Computed values

Crystal  Symmetry  System  Method  Remark  Result  lab value
Li2O2  P-6, no. 174  -  r2SCAN, of the electrons alone, at long wavelengths  -  birefringence 0.306; refractive index 1.658  -
TeS2O8  C2/c  -  HSE06  -  calculated band gap 5.13 eV  -
NS2AsF6  C2/m, no. 12  -  HSE06  -  calculated band gap 3.34 eV  -
Sn2CdBeP4  I-4, no. 82  -  r²SCAN  -  electronic permittivity by r2SCAN 10.34  -
Ga2CdLi4  R-3m, no. 166  -  r²SCAN  -  bulk modulus 41 GPa  -
L12 Ni3Mn  Pm-3m, no. 221  -  r²SCAN  -  volume 11.2 Å³ per atom  volume = 11.60 Å³/atom (diffraction)
Rb2Hf3O8(001)  P-1, no. 2  -  r²SCAN  may be polar  surface energy 0.67 J/m²  -
Pt3IrS8  P2/m  temperature: 300  HSE06  -  lattice thermal conductivity in its best direction at 300 K by the Boltzmann equation in HSE06 89.41 W/(m K); mean lattice thermal conductivity with one isotope of each element at 300 K by the Boltzmann equation in HSE06 42.73 W/(m K); share of the heat-carrying phonons' scattering that is by four-phonon collisions at 300 K by the Boltzmann equation in HSE06 6.1 %; free path beyond which half of the heat is carried at 300 K by the Boltzmann equation in HSE06 171.8 nm; lattice thermal conductivity along a at 300 K by the Boltzmann equation in HSE06 28.82 W/(m K); lattice thermal conductivity along b at 300 K by the Boltzmann equation in HSE06 89.41 W/(m K)  -
Sn4CuK3  Pmmn, no. 59  -  HSE06  -  formation energy -0.25 eV per atom  -
In2BiS4  P4/nnc, no. 126  wavelength: 355, thickness: 2000, diameter: 80, bias: 5, gap: HSE06, bands: semilocal  AMSET (on r2SCAN's bands)  -  mobility of electrons in the photodiode 5.1 cm²/(V s); mobility of holes in the photodiode 3.5 cm²/(V s)  -
AuIr9Zr10Ge2Sb8  Cm, no. 8  -  r2SCAN+rVV10  -  volume 20.7 Å³ per atom  -
NiGeO3  R-3, no. 148  -  r2SCAN+U  -  formation energy -1.66 eV per atom  -
VMgO2  R-3m, no. 166  -  r2SCAN+U  -  formation energy -2.59 eV per atom  -
Rh2MgS4  Fd-3m, no. 227  -  r²SCAN  -  volume 18.5 Å³ per atom  -
TaK2SbO6  Fm-3m, no. 225  temperature: 300  Boltzmann equation in the hybrid HSE06  -  mean lattice thermal conductivity at 300 K by the Boltzmann equation in HSE06 18.68 W/(m K); lattice thermal conductivity in its worst direction at 300 K by the Boltzmann equation in HSE06 18.68 W/(m K); ratio of the best direction's lattice thermal conductivity to the worst's at 300 K by the Boltzmann equation in HSE06 1.00; mean width of the phonons, as a share of their frequency, at 300 K by the Boltzmann equation in HSE06 0.89 %; share of the lattice thermal conductivity that is tunnelling between modes at 300 K by the Boltzmann equation in HSE06 2.49 %  -
PtIrSc2  P4/mmm, no. 123  -  r²SCAN  -  formation energy -1.21 eV per atom  -
ScGeSb  P4/nmm, no. 129  spin-orbit: if heavy  Ziman's formula (on r2SCAN's electron-phonon coupling, with PBEsol's spin-orbit correction)  -  rise of the phonon-limited resistivity with temperature at 300 K in r2SCAN, with any correction for spin-orbit coupling 0.353 % per K  -
Ca2Pb3O8  C2/m  (001) surface  r²SCAN  -  ionization energy 6.91 eV  -
Al4BeB7  P-6m2, no. 187  spin-orbit: if heavy  r²SCAN  -  logarithmic mean energy of the phonons that couple 46.9 meV; London penetration depth without defects in r2SCAN, with any correction for spin-orbit coupling 29 nm; coherence length without defects in r2SCAN, with any correction for spin-orbit coupling 3085 nm; product of λ and the phonons' mean square energy in r2SCAN, with any correction for spin-orbit coupling 1437 meV²  -
Sn2Au3Si3P6(100)  I-43m, no. 217  -  r²SCAN  may be polar  surface energy 0.83 J/m²  -
K4CdBi2  R-3m  -  HSE06  -  calculated least direct gap 0.91 eV; calculated band gap with spin-orbit coupling 0.43 eV  -
Li3Lu3Mo2O12  Ia-3d  temperature: 300  r2SCAN+U  -  lattice thermal conductivity along c at 300 K by the Boltzmann equation in r2SCAN+U 1.61 W/(m K)  -
Mn2HF3  P4/nmm  -  r2SCAN+U  -  largest atomic moment 4.38 μB; magnetisation 0.00 T; lead of parallel spins over the best other order -51.4 meV per magnetic atom  -
Al4CuAs3Te2  I-4m2, no. 119  -  r²SCAN  -  density 4.40 g/cm³; energy above competing phases 14 meV/atom; cohesive energy 3.67 eV/atom  -